compound	space group	case	measured	theory	calculated E_g [eV]
zinc thioindate	Fd-3m	-1.6% [111] uniaxial strain	unstrained ZnIn2S4 (Fd-3m): band gap = 2.0 eV (powder, UV-vis absorption edge)	DFT (LDA)	1.28
PbTiO2Te	P4mm	-	-	GW (G0W0 from LDA)	1.07
LiNaO	P4/nmm	-1.6% isotropic strain within the (001) plane	-	PBE0@PBE	5.86
BaPbNb2O6	Fm-3m	-	-	DFT-PBEsol	0.00
niobium(IV) oxide	I41/amd	-0.5% isotropic strain within the (001) plane	unstrained NbO2 (I41/a): band gap = 0.88 eV	PBE+D3(BJ)-ATM	0.00
MoPt	P-6m2	same cell size and shape as MoRu	-	PW91	0.00
WHfS2Te2	P-6m2	-	-	MS2	0.00
diamond cubic Si	Fd-3m	-	band gap = 1.1 eV (diamond structure, 0 K)	DFT-HSE06	1.14
B3 aluminium antimonide	-	-	band gap = 1.6 eV (sphalerite, 298 K)	DFT-r2SCAN	1.49
diniobium pentoxide	Pmm2	+1.6% isotropic strain within the (010) plane	unstrained Nb2O5 (amorphous): band gap = 3.4 eV	DFT (LDA)	1.39
In6Ga6TeS2Se9	P31m	+1.2% isotropic strain within the (0001) plane	-	HSE06@PBE	0.98
spinel FeCr2S4	Fd-3m	at 8 GPa	-	DFT-r2SCAN	0.00
GaAl4As5	Cm	-3% uniaxial deformation along [001], cell otherwise fixed	-	mBJ	1.90
Hg2SSe	P3m1	+1.2% biaxial strain in the (0001) plane	-	B3PW91	0.00
Co5Pt2Cu	P3m1	+1% isotropic strain within the (0001) plane	-	DFT-PBE	0.00
Fe2CoPd5	P4/mmm	-1.5% isotropic strain within the (100) plane	-	BLYP	0.00